Computed values

Compound & Symmetry & System & Functional & Remark & Result & experiment \\
\hline
monoclinic Cd$_4$Hg$_2$Se$_2$TeS$_3$ & #5 & at p = 4 GPa & PET-MAD-S 1.6 (machine-learned potential) & without LO-TO splitting & ω$_{max}$(Γ) 297 1/cm & - \\
monoclinic Si$_4$GeSn$_3$ & #3 & - & SOGGA & - & average DOS within approximately ±0.2 eV of the Fermi level 0.048 states/eV per atom & - \\
Nb3Se2Te4 & P3m1 & at 1 GPa & r²SCAN+rVV10+SOC & - & average DOS within approximately ±0.2 eV of the Fermi level 0.978 states/eV per atom & - \\
NiPtH6 & R-3 & - & PBEsol & - & enthalpy of formation 0.07 eV atom⁻¹ & - \\
cubic Ca$_3$SbCl$_3$ & #221 & - & r2SCAN & - & D$_{calc}$ 2.747 g/cm3; mean nearest-neighbor separation 2.975 Å; a-axis lattice constant 5.949 Å; mean nearest-neighbour (NN) distance of chlorine for a coordination number of 4 2.975 Å & - \\
rhombohedral Sc$_3$S$_2$ & #166 & - & SevenNet-l3i5 (machine-learned potential) & - & lowest optical phonon frequency at Γ (imaginary shown as negative) 115.8 1/cm & - \\
trigonal Se & P3121 & -3% biaxial strain in the (10-10) plane, other dimensions held & PBEsol+D3(BJ) & doubtful: the gap is so narrow that the bands may be crossed or inverted & calculated E$_g$^dir 0.265 eV & unstrained Se (P3221): smallest direct gap 1.95 eV (at an unstated temperature) \\
Au2TiAl & Fm-3m & - & r2SCAN & - & enthalpy of formation -0.47 eV atom⁻¹ & - \\
cubic TiRhBi & #216 & - & PET-OMat-S (machine-learned potential) & - & lowest optical phonon frequency at Γ (imaginary shown as negative) 171.5 1/cm; isotropic average of the lattice thermal conductivity tensor at 300 K 11.88 W/m·K; average κ$_L$ at 300 K (isotopically pure) 11.98 W/m·K & - \\
BaY3Pd & Pm-3m & - & r2SCAN & - & VRH Poisson's ratio 0.290; polycrystalline P-wave velocity 3.856 km/s; aggregate shear-wave velocity V$_S$ 2.095 km/s; Debye temperature from elastic constants 211.9 K & - \\
HgMoO4 & C2/c & - & vdW-DF3-opt1 & - & V/N 13.6 Å^3/atom & volume 13.58 Å³/atom (diffraction) \\
BaSrCdCl6 & Imm2 & - & PBEsol & without LO-TO splitting & ω$_{max}$(Γ) 221 1/cm & - \\
hR24-tungsten triboride & #166 & - & r2SCAN & - & enthalpy of formation -0.30 eV atom⁻¹ & - \\
monoclinic Ag$_2$SiS$_3$ & #9 & - & PBEsol & - & V/N 20.4 Å^3/atom & - \\
cubic Li$_4$Ta$_3$NbO$_{12}$ & #229 & - & SevenNet-0 (machine-learned potential) & - & enthalpy of formation -2.53 eV atom⁻¹ & - \\
orthorhombic YCoAl$_2$ & #63 & at the lattice parameters of YPdAl$_2$ & PBEsol & - & calculated band gap 0.00 eV & - \\
In5GaAs3PSb2 & P1 & +1.2% biaxial strain in the (010) plane & r2SCAN & - & strain energy E$_s$ 1.865 meV per atom; avg. in-plane stress (+ = tension) 0.848 GPa & - \\
monoclinic KZnSO$_4$F & #15 & - & HSE06 & without LO-TO splitting & ω$_{max}$(Γ) 1176 1/cm & - \\
monoclinic BaSnPbO$_3$ & #9 & - & r2SCAN & - & mean nearest-neighbour (NN) distance of tin for a coordination number of 3 2.062 Å; mean nearest-neighbour (NN) distance of lead for a coordination number of 3 2.239 Å & - \\
orthorhombic Ti$_2$Pd$_2$LiAg & #38 & - & r²SCAN+D3(BJ)-ATM & - & enthalpy of formation -0.31 eV atom⁻¹ & - \\
Ga4BNP4 & Cm & - & HSE06 & - & a-axis lattice constant 11.71 Å; lattice constant b 3.603 Å; c 8.887 Å; D$_{calc}$ 4.317 g/cm3; mean nearest-neighbor separation 2.060 Å; angle β between the conventional lattice vectors a and c 118.7 degrees & - \\
tetragonal La$_2$O$_2$Te (lanthanum oxytelluride) & #139 & +0.75% uniaxial deformation along [110] & r2SCAN & - & V/N 22.5 Å^3/atom & unstrained La2O2Te (I4/mmm): volume 22.26 Å³/atom (diffraction) \\
tetragonal La$_2$W$_4$SiGe$_3$C$_2$ & #107 & +0.8% uniaxial deformation along [110] & PBEsol & - & lowest optical phonon frequency at Γ (imaginary shown as negative) 82.17 1/cm & - \\
BaMgBiF & P4/nmm & -1% biaxial strain in the (001) plane & r²SCAN+D3(BJ) & - & strain energy E$_s$ 1.171 meV per atom; avg. in-plane stress (+ = tension) -0.720 GPa & - \\
rhombohedral ScIn$_3$GaN$_5$ & #160 & - & PET-OMAD-S (machine-learned potential) & without LO-TO splitting & ω$_{max}$(Γ) 661 1/cm & - \\
cubic TiAuIn & #216 & - & MS0 & - & harmonic average of the effective mass of holes over crystal directions 0.904 m_e & - \\
triclinic SiGeO$_4$ & #1 & at p = 2 GPa & HSE06 & - & V/N 12.7 Å^3/atom & - \\
ZnSiN2 & I-42d & - & PET-MAD-S 1.6 (machine-learned potential) & - & lowest optical phonon frequency at Γ (imaginary shown as negative) 187.4 1/cm & - \\
monoclinic Fr$_2$Na$_3$Br$_2$Cl$_3$ & #8 & - & PET-MAD-S 1.6 (machine-learned potential) & - & isotropic shear modulus μ (Hill approximation) 6.39 GPa; E$_{VRH}$ 17.04 GPa; max. Γ phonon freq. (computed cell) 181.0 1/cm; ΔH$_{mix}$ relative to Fr$_2$Na$_3$Br$_5$ (C2/m) and Fr$_2$Na$_3$Cl$_5$ (C2/m) 1.697 meV per atom; VRH Poisson's ratio 0.333; polycrystalline P-wave velocity 2.559 km/s & - \\
tetragonal TaRhPtPd & #119 & - & PBEsol & - & average DOS within approximately ±0.2 eV of the Fermi level 0.609 states/eV per atom; Fermi-surface average of v$_F$ 3.783 10⁵ m/s; isotropic shear modulus μ (Hill approximation) 119.5 GPa; E$_{VRH}$ 313.0 GPa; elastic stiffness coefficient c$_{11}$ 367.0 GPa; elastic stiffness coefficient c$_{12}$ 223.3 GPa & - \\
monoclinic MgSbSe$_2$I & #12 & +1.6% uniaxial deformation along [100] & HSE06 & - & calculated E$_g$^dir 1.947 eV & - \\
Nb2S5 & C2/c & - & r2SCAN & - & V/N 20.6 Å^3/atom & - \\